Calculated properties

When Ni2AlCu3 (space group P3m1, No. 156) is calculated with PET-OMat-S (machine-learned potential), the lowest optical phonon at the zone centre (negative if imaginary) is 66.61 cm⁻¹.
We ran LDA on TaBiBa2O6 (space group C2/m, No. 12) (remark: doubtful: it includes the strain energy of another functional's geometry) and found that its formation energy is -2.86 eV/atom.
We ran r²SCAN on AlN (space group Fm-3m) (-2.4% biaxial strain in the (001) plane) and found that its lowest optical phonon at the zone centre (negative if imaginary) is 362.9 cm⁻¹, its mean electronic relative permittivity is 4.680, its long-wavelength refractive index (mean over directions) is 2.163 and its birefringence (extraordinary less ordinary index) is 0.047. Measurements on unstrained AlN (P63mc) find an electronic permittivity of 4.6 and a refractive index of 2.15 (at 413.3 nm).
When strontium acetylide-I (under biaxial strain of -2.4% in the (110) plane) is calculated with HSE06, the lattice constant a is 4.082 Å, the lattice constant c is 6.631 Å, the density is 3.358 g/cm³, the mean distance to the nearest neighbour is 1.729 Å, the shortest distance from C to its first shell of neighbours is 1.248 Å and the longest distance from C to its first shell of neighbours is 1.248 Å. In experiments on unstrained SrC2 (tetragonal, I4/mmm), a = 4.11, c = 6.68 Å and the density is 3.2 g/cm³.
We ran r²SCAN+D3(BJ) on ordered MoS1.75Se0.25 (space group Cm, No. 8) (remark: doubtful) and found that its mean electron effective mass is 0.64 m_e.
We ran LDA on Cu2ZnGeTe4 (space group I-4) (+2% uniaxial strain along [100]) and found that its lowest optical phonon at the zone centre (negative if imaginary) is 55.28 cm⁻¹.
When Rb2CsAs (space group Fm-3m, No. 225) is calculated with LDA, the calculated band gap is 0.35 eV.
When Ni2PdSn (space group Cmcm) is calculated with MACE-MPA-0 (machine-learned potential) (remark: without LO-TO splitting), the highest zone-center phonon frequency is 217 cm-1.
When ordered W0.5Mo0.5Rh (space group P4/mmm, No. 123) is calculated with PET-OMat-S (machine-learned potential) (remark: without LO-TO splitting), the highest zone-center phonon frequency is 215 cm-1.
When InNi3 (space group I4/mmm, No. 139) is calculated with PET-OMat-S (machine-learned potential), the formation energy is -0.05 eV/atom. Measurements on InNi3 (P63/mmc) find a formation enthalpy of -46.93 kJ/mol (298.15 K, experimental value quoted from Schmid).
When SnCdPAs (space group I212121, No. 24) is calculated with r²SCAN, the hole mass (harmonic mean over directions) is 0.078 m_e, the shear modulus (Hill average) is 28.66 GPa, the Young's modulus (Hill average) is 74.18 GPa, the Poisson's ratio (Hill average) is 0.294 and the longitudinal speed of sound in a polycrystal is 4.347 km/s.
When NiPtSi4 (space group R-3m, No. 166) is calculated with TPSS, the calculated band gap is 0.00 eV.
We ran HSE06 on ZnCu2Ti (space group F-43m, No. 216) and found that its lowest optical phonon at the zone centre (negative if imaginary) is 162.6 cm⁻¹.
We ran WC on BeO (space group P42/mnm) and found that its formation energy is -2.78 eV/atom. When BeO (P63mc) is measured, the formation enthalpy is -609.4 kJ/mol (298 K, Kubaschewski thermochemical tables).
We ran PBEsol on CoPt2Sn (space group P4/mmm) (remark: not the ground state) and found that its bulk modulus is 217 GPa.
When ordered K0.5Na0.5CaClBr2 (space group Amm2, No. 38) is calculated with r²SCAN+D3(BJ), the static dielectric constant is 7.3.